Crystal & Symmetry & System & Method & E_form [eV/atom] & experiment \\
\hline
monoclinic strontium metaniobate & - & - & DFT (r2SCAN) & -3.1 & - \\
Ag₂ZnSiTeS₃ & Cm, #8 & - & DFT (r2SCAN) & -0.5 & - \\
ferropseudobrookite (iron dititanate) & - & - & r2SCAN+U & -2.9 & - \\
Pd₄Au₃ & Immm, #71 & - & DFT (r2SCAN) & -0.1 & - \\
Zn₂GeSiP₄ & I4̄, #82 & - & r2SCAN+rVV10 & -0.3 & - \\
Nb₄₈FeSi₁₅ & P1, #1 & - & DFT (r2SCAN) & -0.4 & - \\
Rb2SiTe5 & I4/mcm & - & r2SCAN+rVV10 & -0.6 & - \\
MgSn(SO4)3 & R3 & no spin & r2SCANh & -1.7 & - \\
In₈As₇N & F4̄3m, #216 & - & r2SCAN+rVV10 & -0.2 & - \\
Ba8As5Cl & I-4 & - & r2SCAN+rVV10 & -1.6 & - \\
ReO3-type uranium trioxide & - & - & DFT (r2SCAN) & -3.2 & formation enthalpy = -1209 kJ/mol (298.15 K, evaluated calorimetric data) \\
SrLa2Al2O7 & Cmcm & - & DFT (r2SCAN) & -3.5 & - \\
KGaGe & P6₃/mmc, #194 & - & DFT (r2SCAN) & -0.3 & - \\
KLiSi₂O₅ & P2₁, #4 & - & DFT (r2SCAN) & -2.8 & - \\
Mo3Si4 & I4/mmm & - & DFT (r2SCAN) & -0.4 & - \\
CsBiHgSe3 & Cmcm & - & r2SCAN+rVV10 & -0.7 & - \\
γ-Fe₂WO₆ & - & - & r2SCAN+U+rVV10 & -1.9 & - \\
Y₂GeI₂ & R3̄m, #166 & - & HSE06+D3 & -1.4 & - \\
Mn₃Co₄Sn & I4/mmm, #139 & - & DFT (r2SCAN) & -0.1 & - \\
HfRh2Au & P4/mmm & - & DFT (r2SCAN) & -0.8 & - \\
LaIn₁₅Te₈Se₁₆ & Cm, #8 & - & HSEsol & -0.6 & - \\
La₃Ni₃Si₇ & Amm2, #38 & - & DFT (r2SCAN) & -0.8 & - \\
Ba2NdBiO6 & C2/m & - & DFT (r2SCAN) & -2.6 & - \\
ZnBe₃₁O₃₂ & Fmm2, #42 & - & DFT (r2SCAN) & -2.9 & - \\
Li₂SnN₂ & I4̄2d, #122 & - & DFT (r2SCAN) & -0.4 & - \\
Pb₂HfZrO₆ & R3, #146 & - & DFT (r2SCAN) & -2.7 & - \\
thallium(I) arsenate & P6₃, #173 & - & r2SCAN+rVV10 & -1.2 & - \\
Cu8MnAl15O32 & C2/m & - & r2SCAN+U & -2.6 & - \\
G-phase Sc₆Co₁₆Si₇ & - & - & DFT (r2SCAN) & -0.5 & - \\
Ba₂Cd(BO₃)₂ & C2/m, #12 & - & hybrid DFT (HSE06) & -2.5 & - \\
Fe₅Ni₄ & I4/mmm, #139 & - & DFT (r2SCAN) & -0.1 & - \\
Ca₂ZnO₃ & Cmc2₁, #36 & - & hybrid DFT (HSE06) & -2.4 & - \\